Computed values

Task: estimate the HSE06@PBE result for AsGa3O12P2 (space group C2) (-1.6% biaxial strain parallel to (001)).
Answer: computed lowest direct band-gap energy E_dir 5.955 eV

Task: estimate the rev-vdW-DF2 result for GeN8Si5 (space group Pm) (remark: doubtful: it includes the strain energy of another functional's geometry).
Answer: formation energy from the elements -1.02 eV per atom

Q: What does PBEsol give for Fe3Ni3O8 (space group Imm2) (-1.6% strain applied along the [001] axis) (remark: doubtful)?
A: The volume per atom is 9.3 Å³/atom.

Q: What does LDA give for In4N3Sb (space group P3m1) (under 2 GPa)?
A: The volume per atom is 18.4 Å³/atom.

Q: What does vdW-DF-cx give for Ge2SSe7Si2 (space group Cm) (remark: doubtful)?
A: The electronic density of states near the Fermi level (within about 0.4 eV) is 0.216 states/eV per atom.

Q: What does PBEsol give for LaPb3 (space group Pm-3m) (on the lattice of LaIn3)?
A: The Poisson's ratio from the Hill-averaged bulk and shear moduli is 0.316, the v_L (polycrystal) is 3.401 km s⁻¹, the v_t (polycrystal) is 1.765 km s⁻¹ and the Debye characteristic temperature from elastic data is 198.4 K.

Q: What does PBEsol give for Ir2NbO8Ru (space group Cmmm)?
A: The volume per atom is 10.8 Å³/atom.

Q: What does GFN1-xTB (tight binding) give for 4H-elemental silver (space group P6_3/mmc)?
A: The volume per atom is 18.9 Å³/atom.
Experiment gives Ag (P63/mmc) a volume of 18.04 Å³/atom (diffraction).

Task: estimate the PBE result for Hf3V2Ga6 (space group Pmmn).
Answer: a 5.392 Å, b lattice parameter 8.846 Å and lattice parameter c 7.779 Å

Task: estimate the PBEsol result for Cd4STe3 (space group Pmm2) (on the lattice of Hg4STe3).
Answer: Voigt–Reuss–Hill shear modulus 15.18 GPa, Hill Young's modulus E_H 40.63 GPa, Poisson's ratio from the Hill-averaged bulk and shear moduli 0.338, v_L (polycrystal) 3.334 km s⁻¹ and v_t (polycrystal) 1.649 km s⁻¹

Q: What does LAK give for Co2NiPd (space group P-6m2)?
A: The net spin moment is 1.20 μB per atom.

Task: estimate the LDA result for NbO8Ti2W (space group Cm).
Answer: formation energy from the elements -3.02 eV per atom

Task: estimate the SevenNet-l3i5 (machine-learned potential) result for Ag2BiO6P (space group R3) (-2.4% strain applied along the [0001] axis).
Answer: volume per atom 13.2 Å³/atom

Task: estimate the PBE result for a 2D slab of ReS4V (uniaxially strained by +3% along a shortest lattice vector).
Answer: lateral strain ε_lat (in-plane) -0.735 %

Task: estimate the MEAM (force field) result for MnFe5Co (space group Cm) (+1.5% biaxial strain in the (100) plane, other dimensions held).
Answer: elastic strain energy 6.741 meV per atom and average in-plane stress (σ_xx + σ_yy)/2 (tensile > 0) 5.902 GPa

Q: What does PBE give for GeTe (space group P63/mmc) (remark: doubtful)?
A: The electronic density of states near the Fermi level (within about 0.2 eV) is 0.112 states/eV per atom.

Task: estimate the PBEsol result for a sheet of BiSbS3 (on the lattice of BiSbSe3).
Answer: EA 5.81 eV

Task: estimate the r²SCAN result for rock-salt niobium(IV) carbide.
Answer: electronic density of states near the Fermi level (within about 0.2 eV) 0.345 states/eV per atom and average electron speed at the Fermi level 8.596 10⁵ m/s

Q: What does LDA give for trigonal Te (space group P3121) (remark: without LO-TO splitting)?
A: The highest Γ-point phonon frequency is 124 cm-1.
Experiment gives it a highest zone-centre phonon of 141.2 cm⁻¹ (powder, Raman).

Task: estimate the PBE result for AlB2-type hafnium diboride (space group P6/mmm) (under uniaxial strain of +3% in the [0001] direction, other dimensions fixed) (remark: without LO-TO splitting).
Answer: highest Γ-point phonon frequency 807 cm-1

Q: What does HSE06 give for Sc2GaAlO6 (space group P-6m2) (at 16 GPa)?
A: The computed bandgap energy is 5.75 eV.

Task: estimate the r²SCAN result for calcio-olivine (C2S) (-3% biaxial strain parallel to (001)).
Answer: volume per atom 13.3 Å³/atom
In experiments on unstrained Ca2SiO4 (Pnma), the volume is 13.81 Å³/atom (diffraction).

Task: estimate the LDA result for tantalum(IV) sulfide (space group P-3m1) (same cell size and shape as HfS2).
Answer: lowest zone-centre optic mode frequency (negative when imaginary) 139.8 cm-1

Q: What does PET-MAD-S 1.6 (machine-learned potential) give for W10GeSi5 (space group Fmm2)?
A: The formation energy from the elements is -0.10 eV per atom.